Simulation summary

We ran r2SCAN+rVV10 on triclinic WSi8As7S8 (space group P1) and found that its site magnetic moment (max.) is 1.55 Bohr magnetons, its magnetic polarization J is 0.00 T and its energetic preference for ferromagnetism over the lowest-lying alternative ordering is -16 meV per magnetic atom.
We ran r2SCANh on monoclinic Mo12ZrZn11O48 (space group C2) and found that its net spin moment is 0.03 Bohr magnetons per atom.
When YGa (space group Cmcm) is calculated with r2SCAN, the elongation of the crystal's equilibrium form is 1.05, the particle flatness (Wulff model) is 1.274, the surface area fraction of the dominant form on the equilibrium crystal shape is 52 %, the ⟨γ⟩_Wulff is 1.08 J/m2, the formation energy E_f of 5 nm NPs is -0.546 eV/atom and the sphericity of the Wulff shape is 0.88.
We ran r2SCAN+rVV10 on NiGa31Sb24As8 (space group Cm) and found that its shear modulus of elasticity is 32 GPa and its Young's modulus is 81 GPa.
We ran r2SCAN+rVV10 on orthorhombic In9Co4Sc11 (space group Cmmm) and found that its mean atomic volume is 19.8 Å^3/atom.
When tetragonal In2CdGeN4 (space group I-42m) is calculated with G₀W₀@r2SCAN, the computed Eg (G0W0) is 1.08 eV.
We ran r2SCAN+U with 3 eV on V on the (010) surface of Ti2VO4 (space group Fdd2) (on: cation, u: V 3) and found that its adsorption energy E_ads of CO on a surface metal or metalloid cation is -1.08 eV, its adsorption energy E_ads of H2O on a surface metal or metalloid cation is -1.17 eV and its E_ads(CO) − E_ads(H2O) on a metal or metalloid ion is 0.09 eV.
When ZnS (R3m) is measured, the volume is 19.85 Å³/atom (15-layer polytype, diffraction). We ran HSE06 on 15R-ZnS (space group R3m) and found that its mean atomic volume is 20.0 Å^3/atom.
We ran r2SCAN on AlCrO3 (space group P21/m) and found that its site magnetic moment (max.) is 2.41 Bohr magnetons, its magnetic polarization J is 0.00 T and its energetic preference for ferromagnetism over the lowest-lying alternative ordering is -11 meV per magnetic atom.
When GaAl2P3 (space group Cc) is calculated with r2SCAN+rVV10, the static dielectric constant for point-charge screening is 10.1.
We ran r2SCAN+D4 on trigonal Si2Te3 (space group P-31m) and found that its net spin moment is 0.00 Bohr magnetons per atom.
When the (310) surface of Y3InO6 (space group P1) is calculated with r2SCAN, the γ_surf is 1.31 J/m2.
When rhombohedral Bi2Ag3Cs3 (space group R-3m) is calculated with r2SCAN, the crystallographic density Dx is 6.05 g cm⁻³ and the decomposition energy ΔEd (compound minus competing phases) is 2 meV per atom.
When the (100) surface plane of orthorhombic Al4Tb (space group Imma) is calculated with r2SCAN, the γ_surf is 1.21 J/m2.
We ran HSE06+D3 on tetragonal BeHgTe2 (space group I-42d) and found that its formation energy per atom is -0.31 eV/atom.
When the (110) surface plane of cubic Ga16Ni7Ti6 (space group Fm-3m) (non-spin-polarized) is calculated with r2SCAN+rVV10, the γ_surf is 1.66 J/m2.
When monoclinic LaSeS (space group P2_1/c) is calculated with r2SCAN, the mean atomic volume is 24.6 Å^3/atom.
When the (001) surface plane of orthorhombic Ga2Co (space group Fddd) (slab: large) is calculated with RPBE, the hydrogen adsorption energy calculated with the RPBE functional is -0.31 eV, the sulfur adsorption energy calculated with the RPBE functional is -1.331 eV and the ΔE_H* − ΔE_S* (RPBE) is 1.02 eV.
When a neutral Cu vacancy in monoclinic SnCdCu2Te2S2 (space group C2) is calculated with r2SCAN+rVV10, the change in total cell magnetization due to one vacancy is 0.00 Bohr magnetons.
We ran HSE06 on monoclinic SnCdCu2Te3Se (space group Cm) and found that its computed minimum vertical gap between the valence and conduction bands is 0.61 eV.
We ran r2SCAN on the (0001) surface plane of rhombohedral IrBa (space group R-3m) and found that its energy of hydrogen adsorption with the regularized-restored SCAN (r²SCAN) functional is -0.334 eV, its CO adsorption energy (r2SCAN) is -0.79 eV and its r²SCAN adsorption energy difference ΔE_H − ΔE_CO is 0.46 eV.
We ran r2SCAN+rVV10 on rhombohedral NdBrF2 (space group R-3m) and found that its shear modulus of elasticity is 22 GPa and its Young's modulus is 56 GPa.
We ran r2SCAN on β-tin Ge and found that its net spin moment is 0.00 Bohr magnetons per atom.
We ran r2SCAN on tetragonal Ag3Li (space group I4/mmm) and found that its bulk elastic modulus is 76 GPa.